Simulation summary

GAM predicts that iodine (I) (I4/mmm) (at a pressure of 6 GPa) has a density of states within about 0.2 eV of the Fermi level of 0.464 states/eV per atom and a mean Fermi velocity of 12.79 10⁵ m/s.
AM05 predicts that intermetallic RhCu$_{3}$Al$_{6}$ (P3m1) has a formation energy of -0.38 eV per atom.
LDA gives ordered NbSe$_{0.5}$S$_{0.5}$ (Pmm2) (Pmm2 ordering, 25% unlike pairs) a density of states within about 0.4 eV of the Fermi level of 0.674 states/eV per atom.
GGA-PBEsol gives manganese nickel germanide (Mn$_{2}$Ni$_{3}$Ge) (P6$_{3}$/mmc) an elastic constant C13 of 109.8 GPa, an elastic constant C33 of 339.0 GPa, an elastic constant C44 of 54.72 GPa, a largest spin moment on one atom of 3.601 μB, a Poisson's ratio (Hill average) of 0.300 and a longitudinal speed of sound in a polycrystal of 5.745 km/s.
HSE predicts that open-framework silicon (Si24) has a calculated smallest direct gap of 1.124 eV. In experiments on it, the smallest direct gap is 1.51 eV (single crystal, optical absorption).
r²SCAN gives scandium antimonide (ScSb) (P4/mmm) a lowest optical phonon at the zone centre (negative if imaginary) of 108.8 cm⁻¹.
r²SCAN gives AlBNP (P3m1) a density of states within about 0.4 eV of the Fermi level of 0.135 states/eV per atom.
LDA gives Ga$_{6}$As$_{5}$Sb (P3m1) a formation energy of -0.27 eV per atom.
r²SCAN gives silver silicide (Ag$_{8}$Si) (I4/mmm) a density of states within about 0.2 eV of the Fermi level of 0.246 states/eV per atom.
r²SCAN predicts that Fe5Co2 (C2/m) has a net magnetic moment of 2.41 μB per atom.
r²SCAN predicts that yttrium titanium phosphide (Y$_{4}$TiP$_{5}$) (I4/m) has a formation energy of -1.67 eV per atom.
LDA gives lead cadmium sulfide (Pb$_{4}$CdS$_{5}$) (Immm) a calculated smallest direct gap of 0.753 eV.